Computed values

Q: What does GGA-PBE give for B2H7Li (Cc)?
A: The volume is 10.0 Å³ per atom.

Q: What does r²SCAN give for BeGeO4Sr (Cc)?
A: The volume is 12.7 Å³ per atom.

Task: estimate the r²SCAN result for Er2Re2Si3Ti (Cmcm).
Answer: volume 16.7 Å³ per atom

Task: estimate the GGA-PBE result for BeAlCrO4 (C2/m).
Answer: volume 8.9 Å³ per atom

Q: What does r2SCANh give for RbLiMoO4 (Cc)?
A: The volume is 18.3 Å³ per atom.

Q: What does r²SCAN give for Ca2Ni3S2 (R-3m)?
A: The volume is 19.0 Å³ per atom.

Q: What does GGA-PBE give for PtScZr (Fddd)?
A: The volume is 20.6 Å³ per atom.

Task: estimate the GGA-PBE result for DyRh2In (Fm-3m).
Answer: volume 18.3 Å³ per atom

Q: What does GGA-PBEsol give for potassium tetrafluoromanganate(III) (P-1)?
A: The volume is 15.2 Å³ per atom.
Experiment gives KMnF4 (P21/c) a volume of 14.23 Å³/atom (diffraction).

Q: What does r²SCAN give for Lu2Ni2Pb (Immm)?
A: The volume is 19.3 Å³ per atom.

Task: estimate the r2SCAN+U result for alpha-quartz BeF2 (P3121).
Answer: volume 10.8 Å³ per atom
When it is measured, the volume is 11.21 Å³/atom (100 K, diffraction).

Q: What does r2SCAN+rVV10 give for Ba2NaO6Os (Fm-3m)?
A: The volume is 14.0 Å³ per atom.
As measured, Ba2NaO6Os (Fm-3m) has a volume of 14.23 Å³/atom (diffraction).

Task: estimate the r2SCAN+U result for RbFeF4 (C2/c).
Answer: volume 15.3 Å³ per atom
Experimentally, RbFeF4 (Pbcm) has a volume of 15.10 Å³/atom (diffraction).

Task: estimate the r2SCAN+U result for CuFe2Na3O6 (P-3m1).
Answer: volume 10.4 Å³ per atom

Q: What does GGA-PBE give for Ta2Os5SiB (Pmc21)?
A: The volume is 14.0 Å³ per atom.

Task: estimate the r2SCAN+rVV10 result for Ba2ClP (R-3m).
Answer: volume 34.8 Å³ per atom
In experiments on it, the volume is 35.15 Å³/atom (diffraction).

Q: What does r2SCAN+U give for F3Mn2O (P-1)?
A: The volume is 11.1 Å³ per atom.

Task: estimate the r2SCAN+rVV10 result for Tl4GeTe3 (Cc).
Answer: volume 31.8 Å³ per atom

Q: What does r²SCAN give for O4PbRa2 (Pbam)?
A: The volume is 19.1 Å³ per atom.

Task: estimate the r²SCAN result for C2GdRu6U (Fm-3m).
Answer: volume 14.2 Å³ per atom

Task: estimate the r²SCAN result for LiNbO4Sr (I-4).
Answer: volume 14.6 Å³ per atom

Q: What does r²SCAN give for lithium orthovanadate (I-42m)?
A: The volume is 10.5 Å³ per atom.
Experimentally, Li3VO4 (Pmn21) has a volume of 10.65 Å³/atom (diffraction).

Q: What does GGA-PBE give for bismuth selenochloride (Pnma)?
A: The volume is 32.0 Å³ per atom.

Q: What does r²SCAN give for Cs2P4S11 (C2)?
A: The volume is 28.0 Å³ per atom.